Simulation summary

Calculations on tetragonal W3Ta2HfC6 in P4mm, tetragonal (at the lattice parameters of HfTa2Nb3C6) with SCAN+rVV10 yield an electronic DOS in a window of about ±0.4 eV centered on the Fermi energy of 0.401 states/eV per atom.

With PBEsol, we obtain for orthorhombic Au2CuIr6Ta3 in Immm, orthorhombic an electronic DOS in a window of about ±0.4 eV centered on the Fermi energy of 0.619 states/eV per atom, a Voigt–Reuss–Hill shear modulus of 131.2 GPa, a polycrystalline Young's modulus (Hill) of 342.9 GPa, a highest zone-center phonon frequency of the computed cell of 198.8 cm⁻¹, an enthalpy of mixing ΔH_mix from the I4/mmm end members TaIr2Cu and TaIr2Au of 1.127 meV per atom and a Poisson's ratio (Voigt–Reuss–Hill average) of 0.306.

With WC, we obtain for tetragonal V2W2Ge3Si5 in P4mm, tetragonal an electronic DOS in a window of about ±0.4 eV centered on the Fermi energy of 0.329 states/eV per atom.

Calculations on orthorhombic Zn3AuCu2La3Mg3 in Imm2, orthorhombic with PBEsol yield an electronic DOS in a window of about ±0.4 eV centered on the Fermi energy of 0.537 states/eV per atom, a Voigt–Reuss–Hill shear modulus of 24.00 GPa, a polycrystalline Young's modulus (Hill) of 64.14 GPa, a highest zone-center phonon frequency of the computed cell of 207.9 cm⁻¹, an enthalpy of mixing ΔH_mix from the F-43m end members MgLaCuZn and MgLaAuZn of 2.124 meV per atom and a Poisson's ratio (Voigt–Reuss–Hill average) of 0.336.

Calculations on trigonal WTe2O8 in P-3m1, trigonal with r2SCAN+rVV10 yield an electronic DOS in a window of about ±0.4 eV centered on the Fermi energy of 0.216 states/eV per atom.

With WC, we obtain for AlB2-type MgB2 an electronic DOS in a window of about ±0.4 eV centered on the Fermi energy of 0.229 states/eV per atom.

Calculations on Rh3Pd3Zn3InGa2 in Cmm2 (at 8 GPa) with WC yield an electronic DOS in a window of about ±0.4 eV centered on the Fermi energy of 0.338 states/eV per atom.

With LDA (VWN), we obtain for orthorhombic Ni4Pt2Mn2Fe in Immm, orthorhombic (remark: not the ground state) an electronic DOS in a window of about ±0.4 eV centered on the Fermi energy of 1.444 states/eV per atom, a spin polarization near the Fermi level of 20.06 % and a highest spin moment of any atom of 2.609 Bohr magnetons.

With TM, we obtain for triclinic Ge2SSe3 in P-1, triclinic (at the lattice parameters of Hf2SSe3) an electronic DOS in a window of about ±0.4 eV centered on the Fermi energy of 0.416 states/eV per atom.

Calculations on tetragonal Mn2ScSi2 in I4/mmm, tetragonal with PBEsol (remark: doubtful: it relaxed to a cell whose proportions differ from the given one's by over 8%) yield an electronic DOS in a window of about ±0.4 eV centered on the Fermi energy of 0.643 states/eV per atom, a spin polarization near the Fermi level of 11.22 % and a highest spin moment of any atom of 1.736 Bohr magnetons.

Calculations on monoclinic MoCrV10 in C2/m, monoclinic with PBEsol (remark: doubtful: it relaxed to a cell whose proportions differ from the given one's by over 8%) yield an electronic DOS in a window of about ±0.4 eV centered on the Fermi energy of 1.386 states/eV per atom, a Voigt–Reuss–Hill shear modulus of 43.35 GPa, a polycrystalline Young's modulus (Hill) of 121.6 GPa, a highest zone-center phonon frequency of the computed cell of 296.0 cm⁻¹, an enthalpy of mixing ΔH_mix from the Cmmm end members V5Cr and V5Mo of 4.793 meV per atom and a Poisson's ratio (Voigt–Reuss–Hill average) of 0.403.

Calculations on hexagonal HfS in P63/mmc, hexagonal with SOGGA11 yield an electronic DOS in a window of about ±0.4 eV centered on the Fermi energy of 0.342 states/eV per atom and a highest zone-center phonon frequency of the computed cell of 326.8 cm⁻¹.

Calculations on monoclinic In3GaAs4 in P2/m, monoclinic with HSE06 yield an electronic DOS in a window of about ±0.4 eV centered on the Fermi energy of 0.326 states/eV per atom and a highest zone-center phonon frequency of the computed cell of 193.3 cm⁻¹.

Calculations on rhombohedral Pt3Se8 in R-3, rhombohedral with r2SCAN-L yield an electronic DOS in a window of about ±0.4 eV centered on the Fermi energy of 0.530 states/eV per atom.

With PBEsol, we obtain for orthorhombic CoMnLa2Si6 in Amm2, orthorhombic (remark: doubtful: it relaxed to a cell whose proportions differ from the given one's by over 8%) an electronic DOS in a window of about ±0.4 eV centered on the Fermi energy of 0.465 states/eV per atom, a Voigt–Reuss–Hill shear modulus of 72.70 GPa, a polycrystalline Young's modulus (Hill) of 181.7 GPa, a highest zone-center phonon frequency of the computed cell of 401.5 cm⁻¹, an enthalpy of mixing ΔH_mix from the I4mm end members LaMnSi3 and LaCoSi3 of -6.584 meV per atom and a Poisson's ratio (Voigt–Reuss–Hill average) of 0.250.

Calculations on alpha-Ti in P63/mmc with LDA yield an electronic DOS in a window of about ±0.4 eV centered on the Fermi energy of 1.290 states/eV per atom.

With PBEsol+SOC, we obtain for orthorhombic FeBa2O3 in Immm, orthorhombic an electronic DOS in a window of about ±0.4 eV centered on the Fermi energy of 0.416 states/eV per atom, a highest spin moment of any atom of 2.917 Bohr magnetons and a largest orbital moment magnitude on any atom of 0.083 Bohr magnetons.

Calculations on tetragonal Al6Pt4RhIr in I4/mmm, tetragonal with HISS yield an electronic DOS in a window of about ±0.4 eV centered on the Fermi energy of 0.226 states/eV per atom.

With r2SCAN, we obtain for hexagonal InZrHf in P63/mmc, hexagonal an electronic DOS in a window of about ±0.4 eV centered on the Fermi energy of 0.912 states/eV per atom, a highest zone-center phonon frequency of the computed cell of 171.8 cm⁻¹ and an enthalpy of mixing ΔH_mix from the P63/mmc end members Zr2In and Hf2In of 1.954 meV per atom.

Calculations on Ni3PdCd8 in Pm-3m (on the lattice of Ni3PdIn8) with SCAN (remark: doubtful) yield an electronic DOS in a window of about ±0.4 eV centered on the Fermi energy of 0.438 states/eV per atom.

With PBEsol, we obtain for tetragonal ZnAu in P4/nmm, tetragonal an electronic DOS in a window of about ±0.4 eV centered on the Fermi energy of 0.313 states/eV per atom.

Calculations on trigonal Ni9W2Cr in P-3m1, trigonal with LDA yield an electronic DOS in a window of about ±0.4 eV centered on the Fermi energy of 1.231 states/eV per atom, a spin polarization near the Fermi level of 22.59 % and a highest spin moment of any atom of 2.743 Bohr magnetons.

With r2SCAN, we obtain for monoclinic ZnPdIrCa2 in Cm, monoclinic an electronic DOS in a window of about ±0.4 eV centered on the Fermi energy of 0.352 states/eV per atom.

Calculations on Cu2GeTe3 in P31m with AM05 yield an electronic DOS in a window of about ±0.4 eV centered on the Fermi energy of 0.470 states/eV per atom.

Calculations on tetragonal Pd3Fe in P4/mmm, tetragonal with PBEsol yield an electronic DOS in a window of about ±0.4 eV centered on the Fermi energy of 1.021 states/eV per atom, a highest zone-center phonon frequency of the computed cell of 231.7 cm⁻¹ and a highest spin moment of any atom of 3.344 Bohr magnetons. When Pd3Fe (Pm-3m) is measured, the ordered moment is 3 μB (for Fe, neutron diffraction).

With HSE06, we obtain for Ti3InN in Pm-3m an electronic DOS in a window of about ±0.4 eV centered on the Fermi energy of 0.800 states/eV per atom.

With WC, we obtain for orthorhombic Mo3TaTi in Fmm2, orthorhombic an electronic DOS in a window of about ±0.4 eV centered on the Fermi energy of 0.892 states/eV per atom.

Calculations on orthorhombic Ga2Ta2ScHf in Imma, orthorhombic with PBEsol yield an electronic DOS in a window of about ±0.4 eV centered on the Fermi energy of 0.775 states/eV per atom and a highest zone-center phonon frequency of the computed cell of 237.5 cm⁻¹.

Calculations on hexagonal In2NiZr6 in P-62m, hexagonal with r2SCAN yield an electronic DOS in a window of about ±0.4 eV centered on the Fermi energy of 1.085 states/eV per atom.

With r2SCAN+SOC, we obtain for tetragonal Nb2TaC2 in P4/mbm, tetragonal an electronic DOS in a window of about ±0.4 eV centered on the Fermi energy of 0.414 states/eV per atom and an enthalpy of mixing ΔH_mix from the P4/mbm end members Nb3C2 and Ta3C2 of -9.049 meV per atom.

With LDA (VWN), we obtain for TaNb2Si3C6 in P3m1 an electronic DOS in a window of about ±0.4 eV centered on the Fermi energy of 0.327 states/eV per atom.

With r2SCAN, we obtain for hexagonal Nb4SeS3 in P-6m2, hexagonal an electronic DOS in a window of about ±0.4 eV centered on the Fermi energy of 0.542 states/eV per atom, a highest zone-center phonon frequency of the computed cell of 379.6 cm⁻¹ and an enthalpy of mixing ΔH_mix from the P-6m2 end members NbS and NbSe of -5.609 meV per atom.